Calculated properties

Within r2SCAN+D3, thallium tetrathiophosphate (space group Pnma, orthorhombic) is found to have an atomic volume of 26.7 A^3/atom. Measurements on Tl3PS4 (Pnma) find a volume of 26.53 Å³/atom (diffraction). Bi2Fe4O9 (space group Pbam, orthorhombic) was studied in rev-vdW-DF2, where its atomic volume equals 13.5 A^3/atom. Experiment gives Bi2Fe4O9 (Pbam) a volume of 13.43 Å³/atom (diffraction). Within AM05, half-Heusler TiNiSb is found to have an atomic volume of 16.8 A^3/atom. In experiments on it, the volume is 16.92 Å³/atom (diffraction). Within HSE, caesium hydroxide (space group Cmc21, orthorhombic) is found to have an atomic volume of 19.4 A^3/atom. Within optB86b-vdW, fcc nickel is found to have an atomic volume of 10.6 A^3/atom. When it is measured, the volume is 10.94 Å³/atom (diffraction). Within r2SCAN+rVV10, L21 Co2TiSi is found to have an atomic volume of 11.6 A^3/atom. SbF3 (space group Ama2) was studied in AM05, where its atomic volume equals 18.2 A^3/atom. Experimentally, SbF3 (Ama2) has a volume of 16.76 Å³/atom (diffraction). Ba8Sn4S15 (space group Pca21, orthorhombic) was studied in HSE, where its atomic volume equals 29.5 A^3/atom. Within LDA, TlTaS3 (space group Pnma, orthorhombic) is found to have an atomic volume of 21.4 A^3/atom. In experiments on it, the volume is 22.97 Å³/atom (diffraction). Within vdW-DF2, Sr2Co2O5 (space group Ima2, orthorhombic) is found to have an atomic volume of 14.0 A^3/atom. Experimentally, it has a volume of 13.36 Å³/atom (diffraction). CdMoTeO6 (space group P-421m) was studied in revPBE+D3 (remark: D3 may have made this false), where its atomic volume equals 14.2 A^3/atom. As measured, it has a volume of 14.05 Å³/atom (diffraction). YNiAl2 (space group Cmcm, orthorhombic) was studied in r2SCAN+rVV10, where its atomic volume equals 17.6 A^3/atom. Pr3Ga3Ge2O10S3 (space group P-62c, hexagonal) was studied in r2SCAN0, where its atomic volume equals 15.4 A^3/atom. Within GGA-PBEsol, silver metaantimonate (space group Fd-3m, cubic) is found to have an atomic volume of 13.6 A^3/atom. Measurements on it find a volume of 13.44 Å³/atom (298 K, diffraction). demicheleite-(Cl) (bismuth sulfide chloride) was studied in r2SCAN-L, where its atomic volume equals 27.0 A^3/atom. Experiment gives BiSCl (Pnma) a volume of 25.33 Å³/atom (diffraction). Within SCAN, tetragonal TiRh is found to have an atomic volume of 14.6 A^3/atom. In the lab, TiRh (P4/mmm) shows a volume of 14.95 Å³/atom (diffraction). Within PBE+U, Pb3BiV3O12 (space group Cc, monoclinic) is found to have an atomic volume of 17.4 A^3/atom. orthorhombic molybdenum hemicarbide was studied in r2SCAN-L, where its atomic volume equals 12.5 A^3/atom. C15 CsBi2 was studied in optB88-vdW, where its atomic volume equals 38.7 A^3/atom. Within GGA-PBEsol, orthorhombic LaInO3 (space group Pnma) is found to have an atomic volume of 13.9 A^3/atom. In the lab, it shows a volume of 13.97 Å³/atom (295 K, diffraction). Ni2TiAl (space group Fm-3m, cubic) was studied in RPBE, where its atomic volume equals 13.2 A^3/atom. Within BEEF-vdW, K3YF6 (space group P21/c) is found to have an atomic volume of 20.0 A^3/atom. Within GGA-PBE, face-centered tetragonal indium metal is found to have an atomic volume of 27.5 A^3/atom. Experimentally, In (I4/mmm) has a volume of 26.14 Å³/atom (diffraction). B1 hafnium mononitride was studied in r2SCANh, where its atomic volume equals 11.5 A^3/atom. Measurements on HfN (Fm-3m) find a volume of 11.53 Å³/atom (diffraction).